Benchmark for KEu2Si4O10F (P21/c)

Volume. Calculations give 14.42 Å³/atom with DFT-r2SCAN. In the lab it is 14.60 Å³/atom (diffraction).